[PBE] B₂NP in R3m, rhombohedral, +2% biaxial strain parallel to (0001), zero out-of-plane strain (remark: without LO-TO splitting): highest-frequency Γ mode without LO–TO splitting = 948 cm-1
[MACE-MPA-0 (machine-learned potential)] CsLaO2 in P4mm (remark: doubtful: it relaxed to a cell whose proportions differ from the given one's by over 8%; without LO-TO splitting): highest-frequency Γ mode without LO–TO splitting = 307 cm-1
[PET-OMAD-S (machine-learned potential)] Heusler TiFe₂Sn, -1.5% (001) biaxial strain (remark: without LO-TO splitting): highest-frequency Γ mode without LO–TO splitting = 279 cm-1
[PBE] half-Heusler YPdBi, under uniaxial strain of +3% in the [110] direction, other dimensions fixed (remark: without LO-TO splitting): highest-frequency Γ mode without LO–TO splitting = 146 cm-1
[rev-vdW-DF2] GeC in P63/mmc, at 1.5 GPa (remark: without LO-TO splitting): highest-frequency Γ mode without LO–TO splitting = 852 cm-1
[SevenNet-l3i5+D3(BJ) (machine-learned potential)] K2CdF2Cl2 in P4/mmm (remark: without LO-TO splitting): highest-frequency Γ mode without LO–TO splitting = 386 cm-1
[LDA] NbC in P6₃/mmc, hexagonal (remark: without LO-TO splitting): highest-frequency Γ mode without LO–TO splitting = 702 cm-1
[r2SCAN] cinnabar-type HgTe (remark: without LO-TO splitting): highest-frequency Γ mode without LO–TO splitting = 178 cm-1 [expt.: HgTe (zinc blende, F-43m): highest zone-centre phonon 116 cm⁻¹ (film, 1.5 K, resonant Raman scattering)]
[r2SCAN] InBi in P63mc (remark: without LO-TO splitting): highest-frequency Γ mode without LO–TO splitting = 147 cm-1
[vdW-DF-cx] WCrS₂Se₂ in P3m1, trigonal (remark: without LO-TO splitting): highest-frequency Γ mode without LO–TO splitting = 441 cm-1
[PBE] ZnO in P63mc (remark: without LO-TO splitting): highest-frequency Γ mode without LO–TO splitting = 521 cm-1
[PBEsol] Sc3InGa2N6 in P3m1, -3.6% biaxial strain in the (0001) plane (remark: without LO-TO splitting): highest-frequency Γ mode without LO–TO splitting = 706 cm-1
[PET-OMAD-S (machine-learned potential)] Hg₃Sn in C2/m, monoclinic (remark: without LO-TO splitting): highest-frequency Γ mode without LO–TO splitting = 128 cm-1
[PET-MAD-S 1.6 (machine-learned potential)] ZnLa₂P₂Te in P6̄m2, hexagonal, +0.75% (0001) biaxial strain (remark: without LO-TO splitting): highest-frequency Γ mode without LO–TO splitting = 417 cm-1
[PBEsol] Si in C2/m, monoclinic, +1.6% biaxial strain parallel to (001), zero out-of-plane strain (remark: without LO-TO splitting): highest-frequency Γ mode without LO–TO splitting = 519 cm-1 [expt.: unstrained Si (diamond cubic, Fd-3m): highest zone-centre phonon 520 cm⁻¹ (single crystal, micro-Raman)]
[PET-OMAD-S (machine-learned potential)] CaCdAsBr in Pmm2, orthorhombic, under 2 GPa pressure (remark: without LO-TO splitting): highest-frequency Γ mode without LO–TO splitting = 217 cm-1
[PET-OMat-S (machine-learned potential)] ZrTiO4 in C2/m, +1.5% biaxial strain in the (010) plane, other dimensions held (remark: without LO-TO splitting): highest-frequency Γ mode without LO–TO splitting = 801 cm-1 [expt.: unstrained ZrTiO4 (alloy, Pbcn): highest zone-centre phonon 799 cm⁻¹ (Raman spectroscopy)]
[EAM (force field)] WRe in Cmmm, orthorhombic, +2% (100) biaxial strain (remark: without LO-TO splitting): highest-frequency Γ mode without LO–TO splitting = 188 cm-1
[PBE] Mg₆LuHf in P6̄m2, hexagonal (remark: doubtful; without LO-TO splitting): highest-frequency Γ mode without LO–TO splitting = 415 cm-1
[PET-OMAD-S (machine-learned potential)] ZrSiC2 in P3m1 (remark: without LO-TO splitting): highest-frequency Γ mode without LO–TO splitting = 805 cm-1
[PBEsol] rhombohedral BaTiO3 in R3m, +4.5% biaxial strain in the (0001) plane (remark: without LO-TO splitting): highest-frequency Γ mode without LO–TO splitting = 522 cm-1 [expt.: unstrained BaTiO3 (R3m): highest zone-centre phonon 522 cm⁻¹ (single crystal, Raman scattering)]
[PBEsol+D3(BJ)] Ga₄Te₂SeS in P3m1, trigonal (remark: without LO-TO splitting): highest-frequency Γ mode without LO–TO splitting = 309 cm-1
[PET-OMAD-S (machine-learned potential)] TiNbN₂ in C2/m, monoclinic (remark: without LO-TO splitting): highest-frequency Γ mode without LO–TO splitting = 629 cm-1
[PET-OMAD-S (machine-learned potential)] ordered Al₀.₇₅In₀.₂₅P in P4̄3m, cubic, -0.5% [001] uniaxial strain (remark: without LO-TO splitting): highest-frequency Γ mode without LO–TO splitting = 421 cm-1
[PBE] Sc3YBN5 in R3m (remark: without LO-TO splitting): highest-frequency Γ mode without LO–TO splitting = 691 cm-1
[PET-OMAD-S (machine-learned potential)] Ca6P3Br2Cl in P31m (remark: without LO-TO splitting): highest-frequency Γ mode without LO–TO splitting = 289 cm-1
[MACE-MPA-0 (machine-learned potential)] Sb₂AlP₃ in P6̄m2, hexagonal (remark: without LO-TO splitting): highest-frequency Γ mode without LO–TO splitting = 303 cm-1
[SevenNet-0 (machine-learned potential)] Cd₇SSe₂Te₄ in Cm, monoclinic (remark: without LO-TO splitting): highest-frequency Γ mode without LO–TO splitting = 228 cm-1
[MACE-MPA-0 (machine-learned potential)] LiBiZr₂O₆ in R3, rhombohedral (remark: without LO-TO splitting): highest-frequency Γ mode without LO–TO splitting = 726 cm-1
[r2SCAN] ordered In₁.₅Al₀.₅O₃ in R3, rhombohedral (remark: without LO-TO splitting): highest-frequency Γ mode without LO–TO splitting = 650 cm-1
[PET-OMat-S (machine-learned potential)] TiAl₂ in Cmmm, orthorhombic, +2.25% [001] uniaxial strain (remark: without LO-TO splitting): highest-frequency Γ mode without LO–TO splitting = 339 cm-1
[PET-OMat-S (machine-learned potential)] Hf₂ZrNbSi₄ in Pmm2, orthorhombic (remark: without LO-TO splitting): highest-frequency Γ mode without LO–TO splitting = 361 cm-1